{"formula": "B2 NiAl", "sg": "Pm-3m", "observed": "bulk modulus = 166 GPa", "xc": "DFT (PBEsol)", "B0 [GPa]": 174}
{"formula": "rhombohedral Hf1 Ni1 Si4", "sg": "R-3m, rhombohedral", "xc": "MACE-MPA-0 (machine-learned potential)", "B0 [GPa]": 110}
{"formula": "antiperovskite Sr3SnO", "xc": "DFT (PBEsol)", "B0 [GPa]": 49}
{"formula": "rhombohedral Cu1 Mo3 Ta1 W1", "sg": "R3m, rhombohedral", "xc": "EAM (force field)", "B0 [GPa]": 229}
{"formula": "tetragonal Cu1 Hf2 La1 O6", "sg": "P4/mmm, tetragonal", "xc": "DFT (PBE)", "B0 [GPa]": 167}
{"formula": "orthorhombic Si6 Ta2 Zr1", "sg": "C222, orthorhombic", "xc": "MACE-MPA-0 (machine-learned potential)", "B0 [GPa]": 209}
{"formula": "trigonal Cd1 Pb2 Se1 Te2", "sg": "P3m1, trigonal", "case": "3 GPa", "xc": "PET-OMAD-S (machine-learned potential)", "B0 [GPa]": 61}
{"formula": "rhombohedral Co2 O6 Ti1 Zr1", "sg": "R3, rhombohedral", "xc": "SevenNet-l3i5 (machine-learned potential)", "B0 [GPa]": 154}
{"formula": "Hf2Zr3N5", "sg": "R-3m", "xc": "DFT (PBE)", "B0 [GPa]": 254}
{"formula": "cubic Al2 Au1 Pd1", "sg": "Fm-3m, cubic", "case": "at the lattice parameters of Li2PdAu", "xc": "PET-OMat-S (machine-learned potential)", "B0 [GPa]": 216}
{"formula": "B1 barium sulphide", "observed": "bulk modulus = 55.1 GPa (high-pressure X-ray diffraction)", "xc": "r2SCAN meta-GGA", "B0 [GPa]": 44}
{"formula": "rhombohedral Bi1 O6 Ru1 Ti2", "sg": "R3, rhombohedral", "xc": "SevenNet-l3i5 (machine-learned potential)", "B0 [GPa]": 151}
{"formula": "hexagonal Al1 B5 P6", "sg": "P-6m2, hexagonal", "xc": "GFN1-xTB (tight binding)", "B0 [GPa]": 62}
{"formula": "tetragonal O6 Pb2 Sn1 Ti1", "sg": "P4mm, tetragonal", "xc": "DFT (PBE)", "B0 [GPa]": 71}
{"formula": "tetragonal Be1 Li1 P1", "sg": "P4/nmm, tetragonal", "case": "at the lattice parameters of LiBeAs", "xc": "WC", "remark": "doubtful", "B0 [GPa]": 42}
{"formula": "InGaSb2", "sg": "Ima2", "xc": "SevenNet-0 (machine-learned potential)", "B0 [GPa]": 37}
{"formula": "L12-ordered Fe3Pt", "xc": "DFT (PBEsol)", "B0 [GPa]": 184}
{"formula": "monoclinic Hf1 Pt1 Se4", "sg": "P2/m, monoclinic", "xc": "PET-OMat-S+D3(BJ) (machine-learned potential)", "B0 [GPa]": 37}
{"formula": "B2 ScCu", "sg": "Pm-3m", "xc": "DFT (PBE)", "B0 [GPa]": 88}
{"formula": "Pd (palladium)", "observed": "bulk modulus = 189 GPa (fcc, 293 K, adiabatic)", "xc": "GFN1-xTB (tight binding)", "B0 [GPa]": 150}
{"formula": "cubic calcium tin oxide", "observed": "CaSnO3 (GdFeO3-type perovskite, Pnma): bulk modulus = 163 GPa (isothermal, from high-pressure compression)", "xc": "CHGNet 0.3.0 (machine-learned potential)", "B0 [GPa]": 185}
{"formula": "GaP (gallium(III) phosphide)", "observed": "bulk modulus = 88.7 GPa", "xc": "PET-MAD-S 1.6 (machine-learned potential)", "B0 [GPa]": 78}
{"formula": "rhombohedral Cd1 Pb1 Se1 Te1", "sg": "R3m, rhombohedral", "xc": "PET-MAD-S 1.6 (machine-learned potential)", "B0 [GPa]": 48}
{"formula": "cubic Ni1 Si1 Ta1", "sg": "F-43m, cubic", "xc": "DFT (PBEsol)", "B0 [GPa]": 203}